Simulation summary

NiCo<sub>2</sub>Fe in Pmm2, No. 25 by MACE-MPA-0 (machine-learned potential) => formation energy 0.02 eV per atom
manganese disilicide (MnSi<sub>2</sub>) in I4/mcm, No. 140 by DFT-LDA => density of states within about 0.2 eV of the Fermi level 0.592 states/eV per atom, shear modulus (Hill average) 127.0 GPa, Young's modulus (Hill average) 315.4 GPa, elastic constant C11 414.3 GPa, elastic constant C12 99.48 GPa, elastic constant C13 102.1 GPa
ZrSi<sub>2</sub>O<sub>6</sub> in C222, No. 21, applied [001]–[100] shear of +3% by rigid-ion Morse (force field) => energy relative to the unstrained cell 0.380 meV/atom, shear stress 0.261 GPa
Li<sub>6</sub>SbBi in R-3m, No. 166 by GGA-PBE => lowest optical phonon at the zone centre (negative if imaginary) 55.59 cm⁻¹
half-Heusler SnAuMg in F-43m, No. 216, +2.4% strain applied along the [110] axis by PET-OMAD-S (machine-learned potential) => energy relative to the unstrained cell 3.285 meV/atom, uniaxial stress, positive in tension 2.015 GPa
PdPtSe<sub>2</sub>S<sub>2</sub>, two-dimensional (2D) nanosheet, ε<sub>biax</sub> = +0.8% in plane by GGA-PBE (remark: doubtful: the cell may not be fully relaxed) => height between the outermost atoms 6.062 Å
Cu3Au-type MnPt<sub>3</sub>, in the ferromagnetic phase by revPBE => magnetic moment 1.08 μB per atom; vs lab value: MnPt3 (Pm-3m): net moment = 1.01 μB/atom (give or take 0.08, on a bulk sample)
silver iodide (AgI), two-dimensional (2D) nanosheet by GGA-PBE => theoretical smallest direct gap 2.158 eV
NiPt<sub>3</sub>GeSi<sub>3</sub> in Pm, No. 6 by DFT-LDA (remark: doubtful: it includes the strain energy of another functional's geometry) => formation energy -0.62 eV per atom
cadmium indium selenide (CdIn<sub>2</sub>Se<sub>4</sub>) in I-42m, No. 121 by PBE+D3(BJ) (remark: doubtful: it includes the strain energy of another functional's geometry) => formation energy -0.54 eV per atom
CdZnO2 in P3m1 by r2SCAN+rVV10 (remark: doubtful: it includes the strain energy of another functional's geometry) => formation energy -1.39 eV per atom
SrCoCO2 in P4/mmm by GGA-PBE => theoretical band gap 0.00 eV
SnSi<sub>11</sub> in Cm, No. 8, under an applied pressure of 8 GPa by MACE-MPA-0 (machine-learned potential) => volume 21.0 Å³ per atom
NbSiCSn in P3m1, No. 156 by PET-MAD-S 1.6 (machine-learned potential) (remark: without LO-TO splitting) => highest zone-center phonon 876 cm⁻¹
VK<sub>2</sub>F<sub>7</sub> in Pmmn, No. 59 by r²SCAN => largest spin moment on one atom 0.000 μB
1T-rhodium ditelluride in P-3m1, No. 164 by PBE+D3(BJ) => lattice constant a 3.910 Å, lattice constant c 5.265 Å, density 8.530 g/cm³, mean distance to the nearest neighbour 2.646 Å; vs lab value: a = 3.92, c = 5.41 Å (CdI2 type, high-temperature), density = 8.26 g/cm³ (X-ray density)